According to r²SCAN+rVV10 with HSE06 band edges, the hexagonal BN(0001)/GeF2(101) interface has a valence band step from GeF2 to BN of 0.0395 eV and a conduction band step from GeF2 to BN of 0.415 eV. At the r²SCAN+rVV10 with HSE06 band edges level, Fm-3m PbTe(100) on Fd-3m Gd2Ti2O7(100) (remark: 4f levels left out) shows a valence band step from Gd2Ti2O7 to PbTe of 2.55 eV and a conduction band step from Gd2Ti2O7 to PbTe of -1.55 eV. At the r²SCAN+rVV10 level, a BaTe(100)/SrO2(001) stack, fit 2 shows an ideal work of separation of 0.436 J m⁻², a smallest cross-interface atomic separation of 2.72 Å and an interfacial dipole of 0.402 eV. According to r2SCAN, monoclinic KBeAs (C2/m) has a net magnetic moment μ of 0.0 μB per atom. At the r²SCAN+rVV10 with HSE06 band edges level, the BaF2(111)/Rb2S3(110) interface shows a valence band step from Rb2S3 to BaF2 of -4.73 eV and a conduction band step from Rb2S3 to BaF2 of 1.71 eV. At the r²SCAN+rVV10 level, an AlN(10-10)/Cu2HgSiS4(110) stack shows an ideal work of separation of 0.901 J m⁻², a smallest cross-interface atomic separation of 1.98 Å and an interfacial dipole of -0.766 eV. At the r²SCAN+rVV10 level, D022 tantalum trialuminide (I4/mmm) (partner: Mg(0001), face: (0 0 1)) shows a DFT (r2SCAN+rVV10) work of adhesion to the magnesium (0001) surface of 2.24 J m⁻² and a r2SCAN+rVV10 wetting ratio with Mg(0001) of 1.58. Experimentally, LaAlO3 (R-3c) has a volume of 10.85 Å³/atom (diffraction). According to r2SCAN, rhombohedral perovskite lanthanum aluminum oxide has a cell volume per atom of 11 Å^3/atom. According to r²SCAN+rVV10 with HSE06 band edges, the BaO(100)/Ge(100) interface, fit 3 has a valence band step from Ge to BaO of -1.90 eV and a conduction band step from Ge to BaO of 0.653 eV. According to r²SCAN+rVV10, Fd-3m Si(111) on F-43m BeS(110) has a smallest cross-interface atomic separation of 2.23 Å. At the r²SCAN+rVV10 level, a TaC(100)/CoSi2(111) stack, fit 3 shows an ideal work of separation of 2.51 J m⁻², a smallest cross-interface atomic separation of 1.93 Å and a Φ(TaC) − Φ(CoSi2) of -1.45 eV. At the r²SCAN+rVV10 with HSE06 band edges level, P63mc BeO(10-10) on Pnma BaSi2O5(100) shows a valence band step from BaSi2O5 to BeO of -0.567 eV and a conduction band step from BaSi2O5 to BeO of 2.35 eV. At the HSE06 + SOC level, an In0.25Al0.1875Ga0.5625N/AlN heterostructure, coherently strained to (0001)-oriented GaN (remark: this method failed a lab check: barrier for holes) shows a valence band step from AlN to In0.25Al0.1875Ga0.5625N of 0.572 eV. According to r²SCAN+rVV10 with HSE06 band edges, the YOF(0001)/Bi2O2Se(112) interface, fit 2 has a valence band step from Bi2O2Se to YOF of -2.36 eV and a conduction band step from Bi2O2Se to YOF of 3.36 eV. At the HSE06 + SOC level, an In0.125Ga0.875N/Al0.6875Ga0.3125N heterostructure, coherently strained to (0001)-oriented GaN (remark: this method failed a lab check: barrier for holes) shows a valence band step from Al0.6875Ga0.3125N to In0.125Ga0.875N of 0.530 eV. According to r2SCAN, orthorhombic Mg2ZnSeS2 (Cmc2_1) has a cell volume per atom of 23 Å^3/atom. At the r²SCAN+rVV10 level, a NiAs(10-10)/AlN(11-20) stack (remark: this method failed a lab check: work of separation) shows an ideal work of separation of 0.988 J m⁻². At the r²SCAN+rVV10 with HSE06 band edges level, Sc2C(01-11)/SiB3(010) (remark: this method failed a lab check: a barrier's change between two metals on one substrate) shows an n-SBH of 0.629 eV and a p-SBH of 1.56 eV. According to r²SCAN+rVV10 with HSE06 band edges, F-43m CuI(110) on P41212 TeO2(101) has a valence band step from TeO2 to CuI of 2.25 eV and a conduction band step from TeO2 to CuI of 0.676 eV. According to r²SCAN+rVV10, a Ti(0001)/AlSb(111)B stack (remark: this method failed a lab check: work of separation) has an ideal work of separation of 3.01 J m⁻². At the r²SCAN+rVV10 with HSE06 band edges level, the 2D heterostructure PtS2/Mo0.25W0.75Se2 shows a conduction band step from Mo0.25W0.75Se2 to PtS2 of -0.598 eV. According to r²SCAN+rVV10 with HSE06 band edges, TiC(100)/CaO(100) (remark: this method failed a lab check: a barrier's change between two metals on one substrate) has an n-SBH of 2.75 eV and a p-SBH of 2.56 eV. At the r2SCAN level, the tetragonal ZnGa2GeP4 (103) surface (I-42m) shows a surface energy σ of 1.0 J m⁻². At the HSE06 with r²SCAN's spin-orbit shift level, the 2D heterostructure PtTeSe/PtS2 shows a calculated band gap Eg of PtS2 of 2.62 eV and a calculated band gap Eg of PtTeSe of 1.13 eV. At the r2SCAN level, hexagonal Hf5Zr3Ti (P6_3/mcm) (remark: with spin-orbit coupling) shows an energy above the convex hull of competing phases of 61 meV per atom. At the r²SCAN+rVV10 with HSE06 band edges level, TiW(110) [bcc (110)]/cubic C(110) (remark: this method failed a lab check: a barrier's change between two metals on one substrate) shows an n-SBH of 4.25 eV and a p-SBH of 1.05 eV. At the r²SCAN+rVV10 level, a Hf3Te2(001)/LiCl(100) stack shows a smallest cross-interface atomic separation of 3.24 Å and an interfacial dipole of -0.0894 eV. At the r²SCAN+rVV10 with HSE06 band edges level, the 2D heterostructure PtSeTe/WSe2 (remark: this method failed a lab check: barrier for holes) shows a valence band step from PtSeTe to WSe2 of -0.392 eV. According to r2SCAN, hexagonal Mn2Fe3Be (P6_3/mmc) (remark: the magnetic order is undecided) has a largest site-resolved magnetic moment of 3.68 μ_B, a spontaneous magnetization of 0.00 T, a Fermi-level spin polarization magnitude of 0.00 % and a FM stabilisation energy against the most favourable competing order of -36 meV per magnetic atom. At the r²SCAN with HSE06 band edges level, the interface between TiAl and ZnS(001) (remark: this method failed a lab check: a barrier's change between two contacts on one III–V crystal; this method failed a lab check: a barrier's change between two nitrides or other such compounds on Si or Ge) shows an n-SBH of 0.916 eV and a p-SBH of 2.44 eV. According to r²SCAN+rVV10, a La2Hf2O7(110)/MoO3(100) stack has an ideal work of separation of 0.304 J m⁻², a smallest cross-interface atomic separation of 2.35 Å and an interfacial dipole of -0.868 eV. At the r2SCAN level, the (110) face of tetragonal zirconium monotelluride (ZrTe) (I4_1md) shows a surface energy σ of 1.1 J m⁻².